crystal, symmetry, case, functional, result, experimental value
monoclinic Ra2CoNi4Ge4, "C2/m, monoclinic", -, r2SCAN, formation energy -0.37 eV per atom, -
As2TeSe2, C2/m, (401) surface, r2SCAN, surface energy 0.08 J/m², -
Ba2ZrS4, I4/mmm, -, r2SCAN, volume 28.1 Å³ per atom, -
monoclinic Ca3V2Si4O14, "C2/c, monoclinic", -, r2SCAN+U, largest atomic moment 1.46 μB; magnetisation 0.00 T; lead of parallel spins over the best other order -7 meV per magnetic atom, -
HgCdSeS, Cc, -, r2SCAN, volume 27.4 Å³ per atom, -
tetragonal KLiSe, "P4/nmm, tetragonal", -, r2SCAN+rVV10, magnetic moment 0.00 μB per atom, -
2H-tin disulfide, -, -, the RPA on formation and cohesion (on r2SCAN's orbitals), cohesive energy by the RPA 3.46 eV per atom, cohesive energy = 3.49 eV per atom (heats of formation)
Fe3GaGe2, P6/mmm, -, r2SCAN, bulk modulus 127 GPa, -
orthorhombic CoIr5, "Cmmm, orthorhombic", (131) surface plane, r2SCAN, surface energy 2.43 J/m², -
tetragonal Al2GeTe, "I-42d, tetragonal", -, HSE06, theoretical least direct gap 1.63 eV; theoretical band gap with spin-orbit coupling 1.46 eV, -
rutile germanium dioxide, -, -, the RPA on formation and cohesion (on r2SCAN's orbitals), cohesive energy by the RPA 4.81 eV per atom; formation energy by the RPA -1.88 eV per atom, "cohesive energy = 340.9 kcal/mol, or 4.928 eV per atom (rutile), formation enthalpy = -580.1 kJ/mol (298.15 K)"
orthorhombic Ru3IrO8, "Immm, orthorhombic", -, "r2SCAN+DMFT at 600 K, paramagnetic", "mass enhancement by DMFT 1.31; electronic heat capacity coefficient γ by DMFT, per formula unit 15.9 mJ/(mol K²); instantaneous local moment by DMFT 1.506 μB; lasting local moment by DMFT 0.27 μB; paramagnet's gap by DMFT 0.0 eV", -
rhombohedral ZnRhF6, "R-3, rhombohedral", -, r2SCAN, shear modulus 26 GPa; Young's modulus 63 GPa, -
B10F12, I41/a, (211) surface, r2SCAN+rVV10, surface energy 0.15 J/m², -
6H-Ba3Cr2MoO9, -, -, "r2SCAN, at 300 K with vibrations", volume at 300 K with vibrations by r2SCAN 13.22 Å³ per atom, -
monoclinic Bi2O2(SO4), "C2/c, monoclinic", -, r2SCAN+rVV10, volume 12.9 Å³ per atom, -
orthorhombic Gd3ReO7, "Cmcm, orthorhombic", -, r2SCAN, volume 13.2 Å³ per atom, volume = 13.27 Å³/atom (diffraction)
tetragonal CdIn2GeN4, "I-42m, tetragonal", -, r2SCAN+rVV10, density 6.88 g/cm³; energy above competing phases 12 meV/atom; cohesive energy 3.88 eV/atom, -
chalcopyrite magnesium silicon nitride, -, -, r2SCAN, formation energy -1.34 eV per atom, -
tetragonal Ba4Sc3O10, "I4/mmm, tetragonal", -, r2SCAN, density 5.35 g/cm³; energy above competing phases 91 meV/atom; cohesive energy 5.89 eV/atom; states at Fermi level 0.64 per eV per atom, -
tetragonal magnesium antimonate, "P42/mnm, tetragonal", -, "diffusion Monte Carlo on cohesion (with LDA's fixed nodes, against r2SCAN)", correction by diffusion Monte Carlo to the cohesive energy 0.08 eV per atom, -
Cs2SnGe3O9, P63/m, -, HSE06, theoretical band gap 4.68 eV, -
Zr2AlSb3, P-4m2, -, vdW-DF-cx, magnetic moment 0.00 μB per atom, -
Hf5ZrN5, C2/m, -, r2SCAN, bulk modulus 247 GPa, -